Task: estimate the HSEsol result for the (100) surface of SnSi2 in I41/amd (4.1 Å film, hydrogen-capped).
Answer: theoretical E_g^dir 2.004 eV

Q: What does PBE give for the (10-10) surface of RbC8 in P6/mmm (8.5 Å film)?
A: The density of states within about 0.2 eV of the Fermi energy is 0.480 states/eV per atom.

Q: What does r2SCANh give for Se_Cl in alpha-Hg3S2Cl2 (with 12.5% selenium)?
A: The theoretical occupied-unoccupied gap is 1.558 eV, the total spin magnetic moment of the cell is 1 μ_B and the maximum atom-resolved spin moment is 0.485 μ_B.

Task: estimate the PBE+D3(BJ) result for a (11-20) slab of zinc silicon nitride (ZnSiN2) in R3m, #160 (7.6 Å slab).
Answer: theoretical E_g^dir 1.219 eV

Task: estimate the LDA result for NiCo2Si6 in Immm.
Answer: theoretical energy gap 0.0 eV

Task: estimate the PBEsol result for the PdNi(11-20) surface in R-3m, #166 (9.4 Å slab).
Answer: density of states within about 0.2 eV of the Fermi energy 1.734 states/eV per atom, spin polarization ratio near the Fermi energy -83.80 % and maximum atom-resolved spin moment 0.916 μ_B

Task: estimate the HSE06@PBE result for Va_S^{×} (site 2 of 2) in lithium bisulfide (LiHS) in Pmc21, #26 (simulation box of 24 atoms).
Answer: theoretical largest E_g near the Fermi energy 4.709 eV and theoretical occupied-unoccupied gap 4.709 eV

Q: What does r2SCAN+D3(BJ) give for Va_Ga^{×} (site 1 of 2) in Ga2Al3P5 in Cm, #8 (30 atoms per supercell, pure elements as reference) (remark: doubtful: it includes the strain energy of another functional's geometry)?
A: The ΔE_f is 5.0 eV.

Q: What does r2SCAN+D3(BJ) give for a freestanding sheet of 1T-hafnium(IV) sulfide (2-layer stack)?
A: The conduction band minimum below the vacuum level is 5.1 eV.

Task: estimate the PBE+D3(BJ) result for a freestanding sheet of MoSeTe in P-3m1, #164 (2-layer stack).
Answer: cleavage energy 0.6 J/m²

Task: estimate the PBE+D3(BJ) result for Y_Ta (next to 3 S and 3 Se) in TaWS2Se2 in P3m1, #156 (1 of 6 replaced).
Answer: density of states within about 0.4 eV of the Fermi energy 0.300 states/eV per atom

Q: What does PBE+D3(BJ) give for a thin (101)-oriented layer of AgIn2 (≈9-Å-thick layer) (remark: doubtful)?
A: The density of states within about 0.2 eV of the Fermi energy is 0.390 states/eV per atom.

Q: What does PBEsol give for the RuAl2Co(110) surface in Fm-3m, #225 (8.2 Å slab)?
A: The work function φ is 4.8 eV.

Q: What does PBE+D3(BJ) give for KAlTe2 in I4/mcm, #140?
A: The cell volume per atom is 31 A^3/atom.

Q: What does MACE-MPA-0+D3(BJ) (machine-learned potential) give for the Mg2Ge3O8(100) surface in C2/m, #12 (9.7 Å slab)?
A: The E_surf is 1.2 J/m².

Q: What does PBEsol give for the TiTaNb2C4(110) surface in P4mm, #99 (11.1 Å slab)?
A: The work function φ is 3.7 eV.

Task: estimate the r2SCAN result for a (001) slab of elemental cadmium (Cd) in I4/mmm, #139 (10.1 Å slab) (remark: doubtful).
Answer: density of states within about 0.2 eV of the Fermi energy 0.485 states/eV per atom

Q: What does TPSS give for Va_In^{×} in InAlN2 in R-3m, #166 (simulation box of 28 atoms) (remark: doubtful: the moment doesn't fit the electron count, so bands are partly filled on this k-mesh)?
A: The total spin magnetic moment of the cell is 2.701 μ_B and the maximum atom-resolved spin moment is 0.189 μ_B.

Experimentally, AuIn2 (Fm-3m) has a = 6.51 Å (CaF2 type).
Q: What does PBE give for fluorite-type AuIn2?
A: The a-axis lattice constant is 6.684 Å.

Task: estimate the RPBE result for Sn6Ge8Si5C in Pm, #6 (remark: doubtful: it includes the strain energy of another functional's geometry).
Answer: energy of mixing ΔE_mix (reference states: Sn3Ge4Si3 and Sn3Ge4C3, both in space group R3m) 8.586 meV atom⁻¹

Q: What does HSE06 give for the MgPbSSe(11-20) surface in R3m, #160 (6.1 Å slab)?
A: The theoretical energy gap is 1.4 eV.

In the lab, WTe2 (Pmn21) shows a work function of 4.9 eV ((001) face, laser ARPES).
Q: What does PW91 give for a freestanding sheet of tungsten(IV) telluride (WTe2) in Pmn21, #31 (1 ML)?
A: The work function φ is 4.4 eV.

Q: What does PBE give for Mo2SSe3 in P3m1, #156?
A: The theoretical largest E_g near the Fermi energy is 0.764 eV and the theoretical occupied-unoccupied gap is 0.764 eV.

Task: estimate the PBE result for the In2CS(11-20) surface in R3m, #160 (3.8 Å slab).
Answer: ionization energy 5.2 eV

Task: estimate the PBEsol result for the Rb2PdC2(11-20) surface in P-3m1, #164 (8.0 Å slab).
Answer: ionization energy 2.8 eV

Q: What does PBEsol give for BaTaSbO6 in P312, #149?
A: The m_h* (harmonic average over directions) is 1.965 m0, the shear modulus (VRH average) is 38.52 GPa, the VRH Young's modulus is 101.4 GPa, the stiffness matrix element C11 is 204.4 GPa and the stiffness matrix element C12 is 106.1 GPa.

Q: What does rSCAN give for Sn_In in indium monoarsenide (InAs) in R-3m, #166 (biaxial ε_∥ = +0.8% on (111), 25% Sn)?
A: The density of states within about 0.4 eV of the Fermi energy is 0.422 states/eV per atom.

Q: What does LDA give for P_O (site 2 of 3) in carbon dioxide (CO2) in Ima2, #46 (with 12.5% phosphorus)?
A: The total spin magnetic moment of the cell is 1 μ_B and the maximum atom-resolved spin moment is 0.773 μ_B.

Q: What does PBEsol give for Hf2SnGeO8 in Immm?
A: The K_0 is 215 GPa.

Q: What does SevenNet-l3i5 (machine-learned potential) give for the wurtzite mercury(II) telluride(10-10) surface (12.0 Å slab)?
A: The E_surf is 0.1 J/m².

Q: What does PBE give for the ScAlN2(001) surface in I41/amd, #141 (6.3 Å slab)?
A: The theoretical E_g^dir is 1.486 eV.

Q: What does MACE-MPA-0+D3(BJ) (machine-learned potential) give for Ta_i^{×} in TaNbO5 in Pm, #6 (28 atoms per supercell, pure elements as reference) (remark: doubtful)?
A: The ΔE_f is 1.2 eV.